{"formula": "I4STl6", "sg": "P4/mnc", "xc": "DFT-r2SCAN", "formation energy [eV per atom]": -0.69, "experiment": "formation enthalpy = -595 kJ/mol, or -0.561 eV per atom (at 298 K, by electromotive force measurements)"}
{"formula": "cubic perovskite rubidium cobalt fluoride", "xc": "revPBE", "remark": "without LO-TO splitting", "highest zone-center phonon [cm⁻¹]": 289, "experiment": "highest zone-centre phonon = 372.6 cm⁻¹ (infrared reflectivity fit)"}
{"formula": "YAl2 (yttrium dialuminide)", "sg": "Fd-3m", "xc": "optB86b-vdW", "isotropic shear modulus [GPa]": 63.2, "isotropic Young's modulus [GPa]": 151, "isotropic Poisson's ratio": 0.196, "elastic constant C11 [GPa]": 178, "elastic constant C12 [GPa]": 35.4, "elastic constant C13 [GPa]": 35.4, "experiment": "C11 = 171 GPa"}
{"formula": "rhombohedral bismuth ferrite", "sg": "R3c", "xc": "vdW-DF-cx", "formation energy [eV per atom]": -1.33}
{"formula": "alpha-molybdenum trioxide", "xc": "PBE0", "remark": "it relaxed far from the starting structure; without LO-TO splitting", "highest zone-center phonon [cm⁻¹]": 1104, "experiment": "highest zone-centre phonon = 1004 cm⁻¹ (298 K, b_u Mo-O stretch, infrared)"}
{"formula": "Au2Zr", "sg": "I4/mmm", "xc": "DFT-PBE", "volume [Å³ per atom]": 19.1}
{"formula": "Na6OS8Si3", "sg": "P21/c", "xc": "DFT (LDA)", "volume [Å³ per atom]": 20.5}
{"formula": "CaFeO6Si2 hedenbergite", "xc": "HSEsol", "calculated band gap [eV]": 3.32}
{"formula": "lawrencite (ferrous chloride)", "xc": "BEEF-vdW", "formation energy [eV per atom]": -0.88, "experiment": "formation enthalpy = -341.8 kJ/mol (298 K, review of thermochemical data)"}
{"formula": "double perovskite cesium sodium iron chloride", "sg": "Fm-3m", "xc": "PBE+D3", "remark": "in its own antiferromagnetic order", "magnetic moment [μB per atom]": 0.00}
{"formula": "Ag2NbP2S8", "sg": "Pnma", "xc": "PBE+D3", "calculated least direct gap [eV]": 1.55}
{"formula": "BaTm2ZnO5", "sg": "Pnma", "xc": "DFT (LDA)", "remark": "of the electrons alone, at long wavelengths", "refractive index": 2.14, "birefringence": 0.0203}